Computed values

| compound | space group | theory | remark | calculated band gap [eV] | measured |
|---|---|---|---|---|---|
| wurtzite beryllium monoxide | - | HSE | - | 9.57 | band gap 10.6 eV |
| Zn4Pt2Ac | No. 136 | r²SCAN | - | 0.00 | - |
| SrGa2Sb2 | P2/m | HSE | - | 0.58 | - |
| In2Sc2S | No. 166 | r²SCAN | - | 0.00 | - |
| AlFeSr2PO3 | No. 129 | r²SCAN | - | 0.00 | - |
| KCuZnTe2 | I-4m2 | DD-r²SCANH with spin-orbit coupling | - | 2.08 | - |
| KAu(SO4)2 | C2/c | HSE | - | 3.16 | - |
| Bi24Ta2O41 | P222 | HSE | - | 2.68 | - |
| silver bichromate | No. 2 | HSE | - | 2.45 | - |
| GaNaK2As2 | No. 72 | an optimally tuned hybrid with spin-orbit coupling | - | 1.95 | - |
| TaZr2C3 | No. 12 | r²SCAN | - | 0.00 | - |
| V4Mn3Cs3O16 | No. 2 | r²SCAN+U | - | 1.06 | - |
| CdGa2Se4 | I4/m | G0W0 with spin-orbit coupling | - | 2.23 | CdGa2Se4 (I-4): band gap 2.43 eV |
| Y15TmO24 | No. 5 | HSE | 4f levels left out | 5.65 | - |
| Au2O7Se2 | No. 32 | HSE | - | 3.00 | - |
| BiOS | No. 64 | HSE | - | 1.03 | - |